CuS [R-3m] by r²SCAN -> volume 16.9 Å³/atom [observed: CuS (P63/mmc): volume 16.82 Å³/atom (55 K, diffraction)]
MnFe3(PO4)4 [Pc, #7] by r2SCAN+U -> volume 11.5 Å³/atom
Be2PH [I-42d, #122] by r²SCAN -> volume 10.3 Å³/atom
RuSb4 [P2_1/c, #14] by r2SCAN+rVV10 -> volume 25.1 Å³/atom
Sc6OsCu5 [Immm] by r²SCAN -> volume 16.9 Å³/atom
LuZrCo4 [F-43m, #216] by r²SCAN -> volume 14.2 Å³/atom
Nb3Ge2 [P4/mbm, #127] by r²SCAN -> volume 16.7 Å³/atom
Ca3Ta2Si [P4/nmm, #129] by r²SCAN -> volume 26.7 Å³/atom
V4S7 [P21/m] by r²SCAN -> volume 24.6 Å³/atom
Si8H3Br3 [P63] by r²SCAN -> volume 22.0 Å³/atom
MnPtO4 [P2/m, #10] by r²SCAN -> volume 10.0 Å³/atom
Li2ZnTe2 [Fdd2, #43] by r2SCAN+rVV10 -> volume 24.8 Å³/atom
Al2BiAs [I-42d] by r²SCAN -> volume 27.1 Å³/atom
LuN [Fm-3m, #225] by r²SCAN -> volume 13.3 Å³/atom [observed: volume 13.53 Å³/atom (diffraction)]
Bi3NbO7 [P-1, #2] by HSE06 -> volume 14.9 Å³/atom
MoO3 [Pbcn, #60] by HSE06 -> volume 14.1 Å³/atom [observed: MoO3 (Pnma): volume 12.69 Å³/atom (diffraction)]